| crystal | symmetry | theory | formation energy [eV per atom] | experiment |
|---|---|---|---|---|
| IrS2 | Pnma | DFT (PBEsol) | -0.50 | formation enthalpy = -138 kJ/mol |
| zircon-type VErO₄ | - | DFT (PBEsol) | -3.11 | - |
| BaHo2ZnO5 | Pnma | DFT (PBE) | -2.88 | - |
| 211 MAX phase AlNb₂C | - | revPBE+D3 | -0.54 | - |
| Rh₂GdSi₂ | I4/mmm, tetragonal | AM05 | -1.18 | - |
| CuCdSe₂O₆ | P2₁/c, monoclinic | DFT (PBEsol) | -0.88 | - |
| rutile GeO2 | P42/mnm | optB86b-vdW | -1.79 | formation enthalpy = -580.1 kJ/mol (298.15 K) |
| half-Heusler BiPdGd | - | vdW-DF3-opt2 | -0.94 | - |
| ReK₂H₉ | P6̄2m, hexagonal | r²SCAN+D4 | -0.34 | - |
| Na₂O₂ | P6̄2m, hexagonal | r²SCAN0 | -1.17 | formation enthalpy = -512.9 kJ/mol (298 K, Kubaschewski thermochemical tables) |
| marcasite-type OsSb₂ | - | HSE06, corrected for spin-orbit coupling | -0.15 | formation enthalpy = -22.2 kJ/mol (powder, high-temperature direct synthesis calorimetry) |
| SrTa2O6 | Pnma | DFT (PBE) | -3.02 | - |
| L12 In₃Tm | - | vdW-DF-cx | -0.42 | - |
| rutile MnF2 | P42/mnm | DFT (LDA) | -2.25 | formation enthalpy = -190 kcal/mol, or -2.75 eV/atom (298 K) |
| GdK₃F₆ | P2₁/c, monoclinic | vdW-DF3-opt2 | -3.43 | - |
| sulvanite NbCu₃Se₄ | P4̄3m, cubic | PBE0 | -0.68 | - |